{"formula": "Ti2Al3Pt3", "sg": "R-3m", "case": "1/1 SL", "xc": "DFT (r2SCAN)", "calculated bandgap [eV]": 0.00}
{"formula": "Hg2Cd2S2TeSe", "sg": "R3m", "case": "2 + 2 superlattice", "xc": "DFT-PBEsol", "calculated bandgap [eV]": 0.00}
{"formula": "YCu2Ni2In", "sg": "Imm2", "case": "1 + 1 superlattice", "xc": "vdW-DF-cx", "calculated bandgap [eV]": 0.00}
{"formula": "NbSiAs", "sg": "P4/nmm", "observed": "band gap 0 eV (a metal, no gap)", "xc": "SCAN", "calculated bandgap [eV]": 0.00}
{"formula": "Ba2MgCu3Sb4", "sg": "P-4m2", "xc": "TASK", "calculated bandgap [eV]": 0.00}
{"formula": "PdNiSi", "sg": "P4/nmm", "xc": "AM05", "calculated bandgap [eV]": 0.00}
{"formula": "ordered In0.5Ga0.5VO4", "sg": "P2", "case": "1/1 SL", "xc": "hybrid DFT (HSE06)", "calculated bandgap [eV]": 3.04}
{"formula": "RuO2", "sg": "P42/mnm", "observed": "band gap 0 eV (a metal, no gap)", "xc": "DFT (LDA)", "calculated bandgap [eV]": 0.00}
{"formula": "VCoSiGe", "sg": "P21/m", "case": "2/2 SL", "xc": "HISS", "calculated bandgap [eV]": 0.00}
{"formula": "MgZn3Hg2TeSSe4", "sg": "Cm", "case": "1/1 SL", "xc": "hybrid DFT (HSE06)", "calculated bandgap [eV]": 1.20}
{"formula": "LaAgO3", "sg": "Ama2", "xc": "hybrid DFT (HSE06)", "calculated bandgap [eV]": 2.63}
{"formula": "NbAsP", "sg": "P2/m", "case": "1 + 1 superlattice", "xc": "hybrid DFT (HSE06)", "calculated bandgap [eV]": 0.00}